Task: estimate the DFT-PBEsol result for TiNbAl4 in F-43m, no. 216.
Answer: density of states within about 0.2 eV of the Fermi level 0.480 states/eV per atom, shear modulus (Hill average) 98.85 GPa, Young's modulus (Hill average) 237.6 GPa, elastic constant C11 275.9 GPa, elastic constant C12 61.08 GPa and elastic constant C44 93.52 GPa

Task: estimate the DFT-HSE06 result for PtCo2Cu3 in P-6m2, no. 187.
Answer: magnetic moment 0.64 μB per atom

Q: What does SevenNet-0 (machine-learned potential) give for Sb2Al2PAs3 in R3m?
A: The formation energy is -0.15 eV per atom.

Task: estimate the DFT-r2SCAN result for CuBiZrS4 in Imma, no. 74.
Answer: formation energy -0.99 eV per atom

In the lab, KInSe2 (C2/c) shows a band gap of 2.71 eV (film, UV/visible spectroscopy).
Q: What does DFT-HSE06 give for KInSe2 in I-4m2, no. 119 (constrained to the KInS2 lattice)?
A: The theoretical band gap is 2.18 eV.

Q: What does DFT (LDA) give for TiGaSi in Cmcm, no. 63 (P = 6 GPa)?
A: The volume is 13.8 Å³ per atom.

Q: What does DFT-r2SCAN give for InGa4N2As3 in R3m, no. 160?
A: The volume is 18.9 Å³ per atom.

Task: estimate the PET-OMAD-S (machine-learned potential) result for Mg4SSeTe2 in P3m1, no. 156.
Answer: elastic constant C44 11.14 GPa, Poisson's ratio (Hill average) 0.362, longitudinal speed of sound in a polycrystal 4.125 km/s, transverse speed of sound in a polycrystal 1.916 km/s and elastic Debye temperature 210.2 K